Simulation summary

- InScSe2Te, 2D form: r²SCAN (remark: doubtful) electron affinity 5.40 eV
- trigonal AlGa3N4 [P3m1], +1% (0001) biaxial strain: GFN1-xTB (tight binding) volume 13.0 Å³ per atom
- monoclinic Fe2LiOF5 [Pc]: PBE+U lattice constant a 4.719 Å, lattice constant b 4.718 Å, lattice constant c 10.32 Å, β of the conventional cell 117.1 °
- monoclinic HfGeSiO6 [P2]: rSCAN (remark: doubtful: it includes the strain energy of another functional's geometry) formation energy -2.68 eV per atom
- tetragonal NiRu [P4/mmm]: PBE density of states within about 0.2 eV of the Fermi level 1.427 states/eV per atom, mean Fermi velocity 3.587 10⁵ m/s
- calcite CaCO3: MACE-MPA-0 (machine-learned potential) volume 12.6 Å³ per atom [experimental value: volume = 12.20 Å³/atom (diffraction)]
- LuSc4N5 [I4/m]: r²SCAN (remark: doubtful: the gap is so narrow that the bands may be inverted) mean electron effective mass 0.21 electron masses
- monoclinic Sn4SSe7 [Pm], using the W4SSe7 cell parameters: r²SCAN+rVV10 density of states within about 0.4 eV of the Fermi level 0.445 states/eV per atom